Computed values

Q: What does PBEsol give for ZrGeSi$_{2}$O$_{8}$ (Imm2, no. 44)?
A: The volume is 9.5 Å³ per atom.

Task: estimate the r²SCAN result for ordered Cd$_{0.75}$Zn$_{0.25}$O (P1, no. 1) (remark: doubtful: it includes the strain energy of another functional's geometry).
Answer: energy of formation -1.28 eV per atom

Task: estimate the r²SCAN result for RuIr (P$\bar{6}$m2, no. 187).
Answer: volume 13.9 Å³ per atom

Task: estimate the PBEsol result for ordered In$_{0.8}$Al$_{0.2}$Sb (Imm2, no. 44).
Answer: bulk modulus 43 GPa

Q: What does WC give for a free-standing 2D crystal of PbHgSe$_{2}$ (-0.75% biaxial strain in its plane)?
A: The mean electron mass is 0.05 electron masses.

In the lab, unstrained C (diamond, Fd-3m) shows a smallest direct gap of 7.3 eV (298 K).
Task: estimate the PBE+D4 result for cubic diamond (C) (+1.8% shear strain between [110] and [001]).
Answer: computed smallest direct gap 5.329 eV

Task: estimate the HSEsol result for GeSiN$_{2}$O (Cm, no. 8) (-2.4% biaxial strain in the (100) plane).
Answer: computed smallest direct gap 5.091 eV

Q: What does PBEsol give for TiSiC$_{2}$ (P6$_{3}$mc, no. 186)?
A: The energy of formation is -0.10 eV per atom.

Q: What does PBEsol give for GeSi5C6 (P3m1)?
A: The computed smallest direct gap is 2.993 eV.

Task: estimate the PBEsol result for WRuIr2 (Pmm2) (+2% uniaxial strain along [001]).
Answer: longest distance from Ir to its first shell of neighbours 2.855 Å and mean transverse strain -0.451 %

Task: estimate the PBEsol result for Zr$_{4}$CN$_{2}$ (I4/mmm, no. 139) (+1% uniaxial strain along [110]).
Answer: volume 13.9 Å³ per atom

Task: estimate the PET-MAD-S 1.6 (machine-learned potential) result for ordered Sc$_{0.5}$In$_{0.5}$N (C2/m, no. 12) (-0.8% biaxial strain in the (001) plane).
Answer: energy relative to the unstrained cell 1.847 meV/atom and mean in-plane stress, positive in tension -3.132 GPa

Q: What does r²SCAN give for a free-standing 2D crystal of Sn$_{2}$GeTe$_{4}$Se$_{2}$?
A: The work function is 5.41 eV.

Task: estimate the PBE result for PbGeP$_{2}$ (I$\bar{4}$2d, no. 122).
Answer: energy of formation 0.07 eV per atom

Q: What does SevenNet-0 (machine-learned potential) give for Ag$_{2}$GaBC$_{2}$ (P$\bar{6}$m2, no. 187)?
A: The lowest optical phonon at the zone centre (negative if imaginary) is -323.2 cm⁻¹.

Q: What does PBE give for tetragonal PbVO$_{3}$?
A: The net moment is 0.20 μB per atom.

Task: estimate the MS2 result for PdIn$_{4}$ (Ccce, no. 68) (remark: doubtful: it includes the strain energy of another functional's geometry).
Answer: energy of formation -0.20 eV per atom

Q: What does PBE give for CuSnO$_{3}$ (C2/m, no. 12)?
A: The density is 5.737 g/cm³, the mean distance to the nearest neighbour is 1.994 Å, the lattice constant a is 12.71 Å, the lattice constant b is 3.196 Å, the lattice constant c is 6.906 Å and the β of the conventional cell is 108.2 °.

When unstrained MgS (rock salt, Fm-3m) is measured, the static permittivity is 11.
Task: estimate the PBEsol result for MgS (P6$_{3}$mc, no. 186) (-2.25% biaxial strain in the (11-20) plane, other dimensions held).
Answer: static permittivity 6.5

Q: What does PBEsol give for a free-standing 2D crystal of MnGaAlS$_{4}$ (remark: not the ground state; doubtful)?
A: The work function is 3.71 eV.

As measured, Ta2B (I4/mcm) has a volume of 13.56 Å³/atom (diffraction).
Q: What does PBE give for Ta2B (P-3m1)?
A: The volume is 14.6 Å³ per atom.

Task: estimate the LDA result for ScTaO4 (P-4m2) (at 2 GPa).
Answer: volume 10.1 Å³ per atom

Task: estimate the r²SCAN result for ordered Si$_{0.5}$Ge$_{0.5}$ (P6$_{3}$/mmc, no. 194).
Answer: density of states within about 0.2 eV of the Fermi level 0.341 states/eV per atom, mean Fermi velocity 11.61 10⁵ m/s, shear modulus (Hill average) 33.71 GPa, Young's modulus (Hill average) 88.92 GPa, energy relative to the P-3m1 structure 437.5 meV/atom and Poisson's ratio (Hill average) 0.319

Task: estimate the PBEsol result for K$_{4}$CdAsP (R3m, no. 160).
Answer: energy of formation -0.37 eV per atom

Q: What does PBE give for Hf3Ru3As2P (P-6) (-3% biaxial strain in the (11-20) plane)?
A: The density of states within about 0.2 eV of the Fermi level is 0.560 states/eV per atom.

Task: estimate the revPBE result for Ba$_{2}$NbTiO$_{6}$ (P4/mmm, no. 123).
Answer: energy of formation -2.97 eV per atom

Task: estimate the LAK result for Hf2SeS (Imm2).
Answer: computed band gap 0.00 eV

In experiments on MnCo2Ge (Fm-3m), the saturation moment per atom is 1.27 μB (low temperature compared to Tc, SQUID magnetometry).
Task: estimate the revPBE result for MnCo$_{2}$Ge (Fm$\bar{3}$m, no. 225).
Answer: net moment 1.25 μB per atom

Q: What does r2SCAN+rVV10 give for LiTaO$_{3}$ (P4/mbm, no. 127) (remark: doubtful: it includes the strain energy of another functional's geometry)?
A: The energy relative to the R3c structure is 115.4 meV/atom.

Task: estimate the PET-MAD-S 1.6 (machine-learned potential) result for ordered Sn$_{0.25}$Si$_{0.25}$Ge$_{0.5}$ (P$\bar{4}$m2, no. 115) (+3.6% uniaxial strain along [001]).
Answer: volume 25.3 Å³ per atom

Task: estimate the PBEsol result for YSc4N5 (R-3m) (-3% biaxial strain in the (0001) plane).
Answer: energy relative to the unstrained cell 32.69 meV/atom and mean in-plane stress, positive in tension -15.24 GPa

Task: estimate the PBE result for YTi$_{4}$Cu$_{3}$O$_{12}$ (Im$\bar{3}$, no. 204).
Answer: volume 10.4 Å³ per atom